1. zincblende ZnSe, -3% uniaxial strain parallel to [001]: r2SCAN meta-GGA static relative permittivity 9; vs expt.: unstrained ZnSe (F-43m): static permittivity 9.1 (unclamped)
2. zincblende CdS: PBEsol on HSE06 bands with spin–orbit coupling electron mobility (directional average, 300 K) 411.9 cm2/V·s, direction-averaged hole drift mobility at 300 K 29.59 cm2/V·s; vs expt.: electron mobility 20 cm²/(V s) (sphalerite); CdS (P63mc): hole mobility 50 cm²/(V s) (300 K, pure)
3. Lu₃N₂ (P3̄m1, no. 164): r2SCAN meta-GGA basal-plane resistivity due to electron-phonon scattering at 300 K 19.32 μΩ·cm, phonon-limited electrical resistivity ρc at 300 K 96.17 μΩ·cm, EPC constant λ 0.267, electron mean free path at 300 K 8.576 nm
4. Ba₂BiNbO₆ (C2/m, no. 12), +1.6% uniaxial strain parallel to [001]: QSGW computed band-gap energy 3.7 eV; vs expt.: Ba2BiNbO6 (double perovskite, R-3): band gap 2.8 eV (film, 300 K, UV-vis-NIR absorption)
5. MgCd₂S₃ (P3m1, no. 156), (0001) in-plane biaxial strain of -3%, no out-of-plane cell relaxation: r²SCAN+D3(BJ)-ATM computed band-gap energy 2.0 eV
6. IrNiIn₄ (P4/mmm, no. 123), lattice parameters set to IrNiSn₄ values: r2SCAN meta-GGA (remark: without LO-TO splitting) maximum zone-center phonon frequency (no LO-TO splitting) 175 1/cm
7. Ge2SSeTe2 (C2): DFT (PBEsol) Debye temperature from elastic wave velocities 159.5 K
8. TaNbP2 (Pmm2), -0.75% biaxial strain in the (010) plane: PET-OMat-S (machine-learned potential) elastic strain energy 1.741 meV/atom, half-trace of the in-plane stress tensor (compression negative) -2.316 GPa
9. ScAl₄N₅ (I4/m, no. 87): DFT (PBEsol) min. optical phonon freq. at Γ (imag. as negative) 287.2 1/cm, ⟨ε∞⟩ 6.234, long-wavelength index of refraction (isotropic average) 2.497, refractive index difference ne − no 0.025; vs expt.: Al0.8Sc0.2N (wurtzite, P63mc): refractive index 2.124 (film, at 1550 nm, in the basal plane, prism coupling)
10. Au₃AgNi₂ (P4/mmm, no. 123): AM05 total magnetic moment per atom 0.0 μB/atom
11. Sn₄GeSi₃ (R3m, no. 160), sheared by +6.75% between the [11̄00] and [0001] axes: SevenNet-l3i5 (machine-learned potential) (remark: without LO-TO splitting) maximum zone-center phonon frequency (no LO-TO splitting) 400 1/cm
12. ceria (CeO2) (Fm-3m), +2.4% uniaxial strain along [110], other dimensions held: HSE06 hybrid DFT computed band-gap energy 3.4 eV; vs expt.: unstrained CeO2 (fluorite, Fm-3m): band gap 3.2 eV (single crystal, UV-visible absorption)
13. KTaF₆ (Fm3̄m, no. 225): DFT (PBEsol) (remark: doubtful: two programs disagree under PBEsol) min. optical phonon freq. at Γ (imag. as negative) 22.02 1/cm
14. cubic perovskite BaMoO₃, under biaxial strain of +2.4% in the (001) plane: TPSS (remark: doubtful) elastic strain energy 14.69 meV/atom
15. chalcopyrite CuAlSe2 (I-42d), +2% biaxial strain in the (100) plane: SevenNet-0 (machine-learned potential) atomic volume 23 A^3/atom; vs expt.: unstrained CuAlSe2 (I-42d): volume 21.54 Å³/atom (diffraction)
16. Cd4HgS2Se3 (R3m): DD-r²SCANH computed Eg^dir 1.181 eV
17. Al₃Ga₃P₄As₂ (P3m1, no. 156): DFT (PBEsol) bulk elastic modulus 80 GPa
18. CaYCuAl (F4̄3m, no. 216): WC DOS near EF (about ±0.2 eV) 0.631 states/eV per atom, mean carrier speed at the Fermi energy 4.556 10⁵ m/s
19. CdSbP (C2, no. 5): DFT (PBEsol) (remark: without LO-TO splitting) maximum zone-center phonon frequency (no LO-TO splitting) 416 1/cm
20. YZrTe (P4/nmm), on the lattice of ScZrTe: mBEEF computed band-gap energy 0.0 eV
21. Ru₄GeSi₃ (R3, no. 146), external pressure of 8 GPa: r2SCAN meta-GGA (remark: without LO-TO splitting) maximum zone-center phonon frequency (no LO-TO splitting) 453 1/cm
22. CrCu₃ (Fm3̄m, no. 225): MACE-MPA-0 (machine-learned potential) (remark: not the ground state; without LO-TO splitting) maximum zone-center phonon frequency (no LO-TO splitting) 234 1/cm
23. Mg₃Au₂In (P4/mmm, no. 123): r²SCAN+SOC DOS near EF (about ±0.2 eV) 0.314 states/eV per atom
24. Sb₂N₄SeS₃ (Cm, no. 8): HSE06+D3(BJ) atomic volume 23 A^3/atom
25. In3Al3NP5 (P3m1): LAK (remark: doubtful: it includes the strain energy of another functional's geometry) formation energy from the elements -0.5 eV per atom
26. MgZn₅S₄Se₂ (P3m1, no. 156): MACE-MPA-0 (machine-learned potential) bulk elastic modulus 61 GPa
27. Co₈N (Fm3̄m, no. 225), sheared by +1.5% between the [001] and [110] axes: DFT-LDA total magnetic moment per atom 1.2 μB/atom
28. GaAlBAs₃ (P3m1, no. 156), (0001) in-plane biaxial strain of +3%, no out-of-plane cell relaxation: LC-ωPBE computed Eg^dir 5.405 eV
29. LaCuGa6 (P4/mmm): r2SCAN meta-GGA DOS near EF (about ±0.2 eV) 0.209 states/eV per atom
30. ScSn₂NbO₆ (Amm2, no. 38): LMBJ computed Eg^dir 2.657 eV
31. Sn2Si2Ge (R3m), -2.4% uniaxial strain along [0001]: r2SCAN meta-GGA (remark: without LO-TO splitting) maximum zone-center phonon frequency (no LO-TO splitting) 419 1/cm
32. YCuOSe (P4/nmm), at 5 GPa: r2SCAN meta-GGA computed band-gap energy 2.0 eV; vs expt.: YCuOSe (P4/nmm) at ambient pressure: optical gap 2.58 eV (polycrystal, bulk sample)